Simulation summary

LDA predicts that nitratine (NaNO3) (No. 167) has a GH of 17.19 GPa, a VRH-averaged elastic modulus E of 45.07 GPa, a single-crystal elastic constant C11 of 83.38 GPa, a single-crystal elastic constant C12 of 31.57 GPa and a single-crystal elastic constant C13 of 27.27 GPa. In experiments on NaNO3 (R-3c), the shear modulus is 12 GPa (nitratine, single crystal, 298 K, isotropic average), the C11 is 56.81 GPa (ultrasonic), the C12 is 18.9 GPa (nitratine, single crystal, 298 K) and the C13 is 19.3 GPa (nitratine, single crystal, 298 K).
PET-OMat-S (machine-learned potential) gives IrNi3Si4 (No. 9) a GH of 69.10 GPa, a VRH-averaged elastic modulus E of 183.3 GPa, a Poisson's ratio (Hill) of 0.327, a longitudinal sound speed in the polycrystalline material of 5.868 km/s, a transverse elastic wave velocity in the polycrystal of 2.978 km/s and a Debye temperature from elastic constants of 424.8 K.
SevenNet-l3i5 (machine-learned potential) predicts that Fe2RhCoAl4 (P4/mmm) has a GH of 98.17 GPa, a VRH-averaged elastic modulus E of 254.7 GPa, a single-crystal elastic constant C11 of 295.2 GPa, a single-crystal elastic constant C12 of 171.2 GPa, a single-crystal elastic constant C13 of 153.4 GPa and a single-crystal elastic constant C33 of 338.0 GPa.
r2SCAN predicts that wurtzite BeSe has a GH of 55.60 GPa, a VRH-averaged elastic modulus E of 135.4 GPa, a single-crystal elastic constant C11 of 160.0 GPa, a single-crystal elastic constant C12 of 46.97 GPa and a single-crystal elastic constant C13 of 30.19 GPa.
PET-MAD-S 1.6 (machine-learned potential) predicts that antiperovskite La3PbC has a GH of 39.71 GPa, a VRH-averaged elastic modulus E of 98.96 GPa, a single-crystal elastic constant C11 of 123.0 GPa, a single-crystal elastic constant C12 of 35.99 GPa, a single-crystal elastic constant C44 of 37.37 GPa and a Poisson's ratio (Hill) of 0.246.
PET-MAD-S 1.6 (machine-learned potential) predicts that MoB2 (P6/mmm) (on the lattice of VB2) has a GH of 202.5 GPa, a VRH-averaged elastic modulus E of 529.3 GPa, a single-crystal elastic constant C11 of 676.0 GPa, a single-crystal elastic constant C12 of 282.9 GPa, a single-crystal elastic constant C13 of 381.2 GPa and a single-crystal elastic constant C33 of 680.4 GPa. In the lab, unstrained MoB2 (phase not stated) shows a Young's modulus of 569 GPa.
PBEsol predicts that KTi2CP (No. 99) has a GH of 15.23 GPa, a VRH-averaged elastic modulus E of 41.57 GPa, a single-crystal elastic constant C11 of 134.2 GPa, a single-crystal elastic constant C12 of 72.38 GPa, a single-crystal elastic constant C13 of 16.11 GPa and a single-crystal elastic constant C33 of 55.29 GPa.
PET-OMAD-S+D3(BJ) (machine-learned potential) predicts that YSc3InN5 (No. 8) has a GH of 128.6 GPa, a VRH-averaged elastic modulus E of 315.3 GPa, a Poisson's ratio (Hill) of 0.226, a longitudinal sound speed in the polycrystalline material of 7.936 km/s, a transverse elastic wave velocity in the polycrystal of 4.723 km/s and a Debye temperature from elastic constants of 684.4 K.
PET-OMat-S (machine-learned potential) gives Cs2MgAsI (Ima2) a GH of 3.59 GPa and a VRH-averaged elastic modulus E of 9.03 GPa.
rigid-ion Morse (force field) gives Sr3ZrTi2O9 (P4/mmm) a GH of 101.4 GPa, a VRH-averaged elastic modulus E of 254.4 GPa, a single-crystal elastic constant C11 of 313.6 GPa, a single-crystal elastic constant C12 of 96.35 GPa, a single-crystal elastic constant C13 of 105.4 GPa and a single-crystal elastic constant C33 of 312.4 GPa.
PET-OMat-S (machine-learned potential) gives Hf3V2N5 (No. 71) a GH of 124.3 GPa, a VRH-averaged elastic modulus E of 317.7 GPa, a Poisson's ratio (Hill) of 0.278, a longitudinal sound speed in the polycrystalline material of 6.069 km/s, a transverse elastic wave velocity in the polycrystal of 3.364 km/s and a Debye temperature from elastic constants of 506.3 K.
PET-OMat-S+D3(BJ) (machine-learned potential) gives wurtzite InP (No. 186) a GH of 31.09 GPa, a VRH-averaged elastic modulus E of 80.19 GPa, a single-crystal elastic constant C11 of 107.6 GPa, a single-crystal elastic constant C12 of 48.29 GPa, a single-crystal elastic constant C13 of 32.86 GPa and a single-crystal elastic constant C33 of 129.1 GPa. In the lab, InP (F-43m) shows a shear modulus of 34.3 GPa (isotropic average of measured elastic constants) and a Young's modulus of 95 GPa (polycrystal).
LDA gives InGaAsBi (No. 160) a GH of 23.93 GPa, a VRH-averaged elastic modulus E of 62.19 GPa, a single-crystal elastic constant C11 of 88.11 GPa, a single-crystal elastic constant C12 of 36.91 GPa, a single-crystal elastic constant C13 of 30.16 GPa and a single-crystal elastic constant C33 of 94.35 GPa.
SevenNet-l3i5 (machine-learned potential) gives Hf4SO7 (No. 1) a GH of 62.25 GPa, a VRH-averaged elastic modulus E of 161.4 GPa, a Poisson's ratio (Hill) of 0.297, a longitudinal sound speed in the polycrystalline material of 4.703 km/s, a transverse elastic wave velocity in the polycrystal of 2.528 km/s and a Debye temperature from elastic constants of 365.1 K.
PET-MAD-S 1.6 (machine-learned potential) predicts that Sc2AgSnN4 (No. 187) has a GH of 44.86 GPa, a VRH-averaged elastic modulus E of 122.6 GPa, a single-crystal elastic constant C11 of 196.6 GPa, a single-crystal elastic constant C12 of 148.3 GPa, a single-crystal elastic constant C13 of 112.4 GPa and a single-crystal elastic constant C33 of 233.5 GPa.
PET-OMat-S (machine-learned potential) predicts that purple plague (Al2Au) (No. 225) has a GH of 3.54 GPa, a VRH-averaged elastic modulus E of 10.46 GPa, a single-crystal elastic constant C11 of 80.99 GPa, a single-crystal elastic constant C12 of 78.66 GPa, a single-crystal elastic constant C44 of 7.11 GPa and a Poisson's ratio (Hill) of 0.478.
SevenNet-0 (machine-learned potential) gives RhCoAl2 (Fm-3m) a GH of 43.47 GPa, a VRH-averaged elastic modulus E of 121.1 GPa, a single-crystal elastic constant C11 of 211.9 GPa, a single-crystal elastic constant C12 of 177.1 GPa, a single-crystal elastic constant C44 of 78.94 GPa and a Poisson's ratio (Hill) of 0.393.
r2SCAN+D3(BJ) gives ZnI2 (No. 137) a GH of 8.63 GPa, a VRH-averaged elastic modulus E of 21.86 GPa, a single-crystal elastic constant C11 of 49.35 GPa, a single-crystal elastic constant C12 of 1.32 GPa and a single-crystal elastic constant C13 of 8.67 GPa.
MACE-MPA-0 (machine-learned potential) predicts that Pb2ScNbO6 (No. 38) has a GH of 44.28 GPa and a VRH-averaged elastic modulus E of 114.6 GPa.
PET-OMAD-S (machine-learned potential) predicts that CdCu4S5 (R3m) has a GH of 17.15 GPa, a VRH-averaged elastic modulus E of 48.15 GPa, a single-crystal elastic constant C11 of 105.1 GPa, a single-crystal elastic constant C12 of 72.79 GPa, a single-crystal elastic constant C13 of 66.30 GPa and a single-crystal elastic constant C33 of 132.1 GPa.
PBEsol predicts that Sn4SeTe3 (P4/mmm) (on the lattice of Pb4SeTe3) has a GH of 24.90 GPa, a VRH-averaged elastic modulus E of 60.21 GPa, a single-crystal elastic constant C11 of 66.64 GPa, a single-crystal elastic constant C12 of 35.37 GPa, a single-crystal elastic constant C13 of 2.77 GPa and a single-crystal elastic constant C33 of 95.41 GPa.
PET-OMAD-S (machine-learned potential) predicts that CuInTe2 (No. 122) has a GH of 18.21 GPa, a VRH-averaged elastic modulus E of 48.55 GPa, a single-crystal elastic constant C11 of 62.57 GPa, a single-crystal elastic constant C12 of 41.10 GPa, a single-crystal elastic constant C13 of 41.37 GPa and a single-crystal elastic constant C33 of 63.34 GPa. Measurements on it find a Young's modulus of 64 GPa (chalcopyrite, ultrasound).
PBE predicts that ordered Sc0.5In0.5N (No. 123) has a GH of 111.5 GPa, a VRH-averaged elastic modulus E of 276.5 GPa, a single-crystal elastic constant C11 of 354.2 GPa, a single-crystal elastic constant C12 of 66.87 GPa and a single-crystal elastic constant C13 of 120.1 GPa.
PBE gives AlSb (No. 216) a GH of 28.74 GPa, a VRH-averaged elastic modulus E of 72.23 GPa, a single-crystal elastic constant C11 of 76.44 GPa, a single-crystal elastic constant C12 of 35.92 GPa and a single-crystal elastic constant C44 of 36.33 GPa. In the lab, AlSb (F-43m) shows a shear modulus of 31.9 GPa, a Young's modulus of 83 GPa (polycrystal, 298 K), a C11 of 87.69 GPa (single crystal, 298 K), a C12 of 43.41 GPa (single crystal, 298 K) and a C44 of 41.55 GPa (sphalerite, 300 K, ultrasonic wave propagation).